Sc$_{0.75}$Zr$_{0.25}$Au$_3$ [Pmmn], substitutionally disordered alloy; DFT-r2SCAN; formation energy per atom -0.65 eV per atom
Fe0.5Cr1.5O3 [R-3c], random alloy; r²SCAN+U; formation energy per atom -2.19 eV per atom
rhombohedral ordered CaBr$_{0.5}$Cl$_{1.5}$ [R$\bar{3}$m]; r²SCAN+rVV10; formation energy per atom -2.66 eV per atom
tetragonal iridium zinc indium boride Ir$_5$ZnIn$_2$B$_2$ [P4/mbm]; DFT-r2SCAN; formation energy per atom -0.23 eV per atom
(Bi$_{0.861}$In$_{0.139}$)$_2$Se$_3$ [R$\bar{3}$m], substitutionally disordered alloy; r²SCAN+rVV10; formation energy per atom -0.47 eV per atom
rhombohedral GaZr$_2$(PO$_4$)$_3$ [R$\bar{3}$c]; DFT-r2SCAN; formation energy per atom -2.78 eV per atom
monoclinic calcium niobium oxide CaNb$_2$O$_6$ [C2/m]; DFT-r2SCAN; formation energy per atom -3.11 eV per atom; vs measured: CaNb2O6 (Pbcn): formation enthalpy = -2664 kJ/mol (powder, 298.15 K)
monoclinic strontium lanthanum chromium oxide SrLa$_3$Cr$_4$O$_{12}$ [Cm]; DFT-r2SCAN; formation energy per atom -3.06 eV per atom
monoclinic Cu$_2$GeS$_3$; DFT-r2SCAN; formation energy per atom -0.41 eV per atom; vs measured: formation enthalpy = -213.7 kJ/mol (298 K, EMF)
GaAlSb (Ga content 48.9%) [F$\bar{4}$3m], substitutionally disordered alloy; r²SCAN+rVV10; formation energy per atom -0.22 eV per atom
Sc$_{0.875}$Mo$_{0.125}$N [Fm$\bar{3}$m], substitutionally disordered alloy; DFT-r2SCAN; formation energy per atom -1.98 eV per atom
(Fe$_{0.25}$Ni$_{0.75}$)$_2$MnAl [I4/mmm], substitutionally disordered alloy; DFT-r2SCAN; formation energy per atom -0.40 eV per atom